DFT results

At the r²SCAN+rVV10 level, tetragonal HgInGaTe4 (I-4, no. 82) shows a cell volume per atom of 33.2 Å³/atom. At the r²SCAN level, Sr2Ni4GeSb3 (P-4m2) shows a cell volume per atom of 19.7 Å³/atom. According to r²SCAN, hexagonal Y3PdAl3Sn2 (P-62m, no. 189) has a cell volume per atom of 22.0 Å³/atom. At the r²SCAN+rVV10 level, triclinic C11H20N2O3 (P1, no. 1) shows a cell volume per atom of 8.1 Å³/atom. Measurements on C11H20N2O3 (P1) find a volume of 8.64 Å³/atom (298 K, diffraction). According to r²SCAN+rVV10, orthorhombic La2CoN (Immm, no. 71) has a cell volume per atom of 23.9 Å³/atom. According to r²SCAN, monoclinic La3Cu2Si4 (C2/m, no. 12) has a cell volume per atom of 20.9 Å³/atom. At the r²SCAN+rVV10 level, C2Cl6 (Pnma) shows a cell volume per atom of 21.7 Å³/atom. In the lab, it shows a volume of 22.18 Å³/atom (85 K, diffraction). At the r²SCAN+rVV10 level, monoclinic PbHfBr6 (C2/m, no. 12) shows a cell volume per atom of 33.1 Å³/atom. At the r²SCAN level, rhombohedral CsLiCuP (R3m, no. 160) shows a cell volume per atom of 23.4 Å³/atom. At the r²SCAN level, orthorhombic Ni6ZnP3 (Cmc21, no. 36) shows a cell volume per atom of 11.8 Å³/atom. According to r²SCAN, tetragonal PrNi2Sb2 (P4/nmm, no. 129) has a cell volume per atom of 19.9 Å³/atom. According to r²SCAN+U, triclinic nickel(II) titanate (P1, no. 1) has a cell volume per atom of 10.1 Å³/atom. When NiTiO3 (R-3) is measured, the volume is 10.08 Å³/atom (diffraction). According to r²SCAN, TaNb2W5 (I4/mmm) has a cell volume per atom of 16.6 Å³/atom. At the r²SCAN level, rhombohedral Ba4Pd3NbO12 (R-3m, no. 166) shows a cell volume per atom of 14.1 Å³/atom. According to r²SCAN, tetragonal ScIr2Ga (P4/mmm, no. 123) has a cell volume per atom of 15.0 Å³/atom. At the r²SCAN level, monoclinic NiCuSn2 (P21/m, no. 11) shows a cell volume per atom of 17.0 Å³/atom. According to r²SCAN, tetragonal Ca2Pd3AuSb4 (P-4m2, no. 115) has a cell volume per atom of 23.1 Å³/atom. At the r²SCAN+U+rVV10 level, monoclinic VO(HPO4)·2H2O (P21/c, no. 14) shows a cell volume per atom of 9.0 Å³/atom. In the lab, it shows a volume of 9.51 Å³/atom (diffraction). According to r²SCAN, tetragonal Cs3RhF7 (P4/mbm, no. 127) has a cell volume per atom of 20.3 Å³/atom. According to r²SCAN, orthorhombic Sc3Hf2Cu3 (Immm, no. 71) has a cell volume per atom of 18.4 Å³/atom. At the r²SCAN level, monoclinic Zr3Rh4Sn (Pm, no. 6) shows a cell volume per atom of 17.8 Å³/atom. According to r²SCAN+rVV10, monoclinic CsInIBr (Pm, no. 6) has a cell volume per atom of 43.0 Å³/atom. At the r²SCAN level, monoclinic La8CoAg2 (C2/m, no. 12) shows a cell volume per atom of 30.6 Å³/atom. According to r²SCAN, La2Pd4ZnSn3 (P-4m2) has a cell volume per atom of 22.0 Å³/atom.